First-principles data

Within r2SCAN+rVV10, MnFeAu2 in Fm-3m is found to have a volume of 15.7 Å³ per atom.
BaNiRuAs2 in I-4m2 was studied in r2SCAN, where its volume equals 20.7 Å³ per atom.
Measurements on CsICl2 (R-3m) find a volume of 35.27 Å³/atom (diffraction). CsICl2 (cesium dichloroiodide) in R-3m, No. 166 was studied in PBE, where its volume equals 39.1 Å³ per atom.
Within HSEsol, NaSrBi in P-62m, No. 189 is found to have a volume of 32.5 Å³ per atom.
Within r2SCAN, SrPdGe2As in I4mm, No. 107 is found to have a volume of 20.9 Å³ per atom.
Li3Ti4O9 in Cm, No. 8 was studied in r2SCAN, where its volume equals 10.0 Å³ per atom.
Fe2Ru(CN)6 in P-31m, No. 162 (spin-paired calculation) was studied in r2SCAN, where its volume equals 12.0 Å³ per atom.
Within r2SCAN, TiPtSi in Pnma, No. 62 (spin-paired calculation) is found to have a volume of 14.8 Å³ per atom.
Within r2SCAN+rVV10, LaPtAu in Imm2, No. 44 is found to have a volume of 22.8 Å³ per atom.
Pb2HfMoO6 in P-1, No. 2 was studied in r2SCAN+U, where its volume equals 13.5 Å³ per atom.
Within r2SCAN+rVV10, CsSmS2 in R-3m, No. 166 is found to have a volume of 29.9 Å³ per atom.
Y2FePt3 in R-3m, No. 166 was studied in r2SCAN, where its volume equals 18.2 Å³ per atom.